DFT results

- Mo3Zr2N5 (R-3m): DFT (LDA) volume 10.4 Å³ per atom
- SnGeSb₂Te₅ (No. 160), -1.2% biaxial strain in the (0001) plane: r²SCAN+rVV10 lattice constant a 4.223 Å, lattice constant c 54.90 Å, density 6.303 g/cm³, mean distance to the nearest neighbour 2.958 Å, shortest distance from Sn to its first shell of neighbours 2.935 Å, longest distance from Sn to its first shell of neighbours 2.935 Å [lab value: unstrained SnGeSb2Te5 (trigonal, P-3m1): density = 6.46 g/cm³ (X-ray density)]
- Zn₂SSe (No. 115): CHGNet 0.3.0 (machine-learned potential) volume 21.8 Å³ per atom
- Rb₂Na₂OBr₂ (No. 139): r²SCAN+D4 theoretical smallest direct gap 1.364 eV
- MnFe2Al (I4/mmm), +2% biaxial strain in the (100) plane: PET-OMat-S (machine-learned potential) energy relative to the unstrained cell 11.19 meV/atom, mean in-plane stress, positive in tension 7.122 GPa
- CsTlVO₃ (No. 63): DFT-r2SCAN largest spin moment on one atom 1.040 μB
- Ni₅Au₃ (No. 139), -1% biaxial strain in the (110) plane: DFT-PBE lattice constant a 5.477 Å, lattice constant c 7.199 Å, density 13.60 g/cm³, mean distance to the nearest neighbour 2.628 Å, shortest distance from Ni to its first shell of neighbours 2.628 Å, longest distance from Ni to its first shell of neighbours 2.739 Å
- LaBiGa₂O₆ (No. 164): MACE-MPA-0 (machine-learned potential) (remark: without LO-TO splitting) top optical phonon 677 cm⁻¹
- HfMo₂N₃ (No. 8): SCAN density of states within about 0.4 eV of the Fermi level 0.272 states/eV per atom
- K₂CdFeF₆ (No. 123): PBE+U net moment 0.00 μB per atom
- W₃ReSe₆Te₂ (No. 25): DFT-r2SCAN (remark: doubtful: it includes the strain energy of another functional's geometry) energy of formation -0.34 eV per atom
- SnGeSe₄ (No. 65): MACE-MPA-0 (machine-learned potential) lowest optical phonon at the zone centre (negative if imaginary) -57.99 cm⁻¹
- Cu₂NI (No. 119): PET-MAD-S 1.6 (machine-learned potential) volume 19.8 Å³ per atom
- Mg2AlNbS6 (R3): PET-OMat-S (machine-learned potential) (remark: without LO-TO splitting) top optical phonon 384 cm⁻¹
- Ga₄Sb₃Bi (No. 8): DFT-PBEsol volume 29.3 Å³ per atom
- Ru5Co (P-3m1): DFT-PBE density of states within about 0.4 eV of the Fermi level 0.980 states/eV per atom, spin polarisation near the Fermi level -5.36 %, largest spin moment on one atom 1.212 μB
- ZrGe₂N₄ (No. 160), +1.5% uniaxial strain along [0001]: DFT-HSE06 theoretical smallest direct gap 1.978 eV
- B32 LiAl, +1.5% biaxial strain in the (001) plane: revPBE density of states within about 0.2 eV of the Fermi level 0.181 states/eV per atom, mean Fermi velocity 5.753 10⁵ m/s, energy relative to the unstrained cell 1.527 meV/atom, mean in-plane stress, positive in tension 1.026 GPa
- Mn3TeO6 (R-3), +0.5% uniaxial strain along [11-20]: DFT-PBEsol lattice constant c 10.67 Å, density 5.359 g/cm³, mean distance to the nearest neighbour 1.994 Å, shortest distance from O to its first shell of neighbours 1.956 Å, longest distance from O to its first shell of neighbours 2.391 Å, mean transverse strain -0.179 % [lab value: unstrained Mn3TeO6 (Mg3TeO6 type, R-3): density = 5.31 g/cm³ (X-ray density); unstrained Mn3TeO6 (rhombohedral, R-3): a = 8.867, c = 10.673 Å (ceramic, hexagonal setting, diffraction)]
- RuRh (No. 164): DFT-PBE volume 13.9 Å³ per atom
- KAgF₂ (No. 164): PET-MAD-S 1.6 (machine-learned potential) lowest optical phonon at the zone centre (negative if imaginary) 65.55 cm⁻¹
- LaLuO3 (P3m1): DFT-PBEsol volume 14.3 Å³ per atom
- Au3Pd2Cu2Al2 (P3m1), -0.75% uniaxial strain along [0001]: EAM (force field) energy relative to the unstrained cell 0.364 meV/atom, uniaxial stress, positive in tension -0.998 GPa
- CaLa₂HfZn₄ (No. 166): DFT-PBE volume 23.5 Å³ per atom